Simulation summary

[PBEsol] titanium gold nitride Ti3AuN [Pm-3m, no. 221], (111)-oriented surface: vacuum work function = 4.69 eV
[r2SCAN] Sc4Te2Se [R-3m, no. 166], (10-14)-oriented surface: vacuum work function = 2.98 eV
[r2SCAN] Ta3W4 [I4/mmm], (110) surface: vacuum work function = 4.80 eV
[r2SCAN] fcc praseodymium [Fm-3m, no. 225], (311)-oriented surface: vacuum work function = 2.89 eV; vs experiment: Pr (P63/mmc): work function = 2.7 eV (value at 0 K)
[r2SCAN] gadolinium nickel carbide Gd4Ni3C5 [C2/m, no. 12], (101)-oriented surface: vacuum work function = 3.83 eV
[r2SCAN] zirconium titanium nitride ZrTi5N4 [C2/m, no. 12], (11-2)-oriented surface: vacuum work function = 3.19 eV
[r2SCAN] hafnium zirconium carbide HfZrC [C2/m, no. 12], (101)-oriented surface: vacuum work function = 3.62 eV
[r2SCAN] lanthanum silicide La5Si3 [C2/m, no. 12], (101)-oriented surface: vacuum work function = 3.06 eV
[r2SCAN+rVV10] RhTe [P63/mmc], (10-10) surface: vacuum work function = 4.79 eV
[r2SCAN] Ta-Ga-Sn compound Ta5GaSn2 [I4/mcm, no. 140], (112)-oriented surface: vacuum work function = 4.03 eV
[r2SCAN] Zr-V-Ni compound Zr2V3Ni [P63/mmc, no. 194], (10-12)-oriented surface: vacuum work function = 3.63 eV
[r2SCAN] face-centered cubic lithium metal, (111)-oriented surface: vacuum work function = 3.25 eV; vs experiment: Li (Im-3m): work function = 2.9 eV
[r2SCAN] α′-FeCo, (210)-oriented surface: vacuum work function = 4.33 eV
[r2SCAN] lanthanum tin carbide La5Sn3C [P63/mcm, no. 193], (11-22)-oriented surface: vacuum work function = 3.11 eV
[PBEsol] cobalt palladium silicide CoPd3Si8 [Pm-3m, no. 221], (111)-oriented surface, without spin polarization: vacuum work function = 4.83 eV
[r2SCAN] manganese iron silicide Mn3Fe3Si2 [R3m, no. 160], (11-20)-oriented surface: vacuum work function = 4.52 eV
[r2SCAN] Ti-Nb-Ga compound Ti2NbGa [Cmcm, no. 63], (221)-oriented surface: vacuum work function = 4.28 eV
[r2SCAN+rVV10] tantalum monoboride [Cmcm, no. 63], (001)-oriented surface: vacuum work function = 3.71 eV; vs experiment: TaB (Cmcm): work function = 2.89 eV
[r2SCAN] HoGeSi [Cmcm, no. 63], (111)-oriented surface: vacuum work function = 3.83 eV
[PBEsol] uranium molybdenum carbide UMoC2 [Pnma, no. 62], (102)-oriented surface: vacuum work function = 3.09 eV
[r2SCAN+rVV10] praseodymium tin germanide PrSnGe [Cmcm, no. 63], (150)-oriented surface: vacuum work function = 3.80 eV
[r2SCAN+rVV10] KAg2Te2 [I4/mmm], (104) surface: vacuum work function = 4.63 eV
[r2SCAN] Nb3Cu2 [I4/mmm], (001) surface: vacuum work function = 4.63 eV
[r2SCAN] Sm-Ni-Sn compound SmNi2Sn2 [P21/m, no. 11], (103)-oriented surface, without spin polarization: vacuum work function = 4.13 eV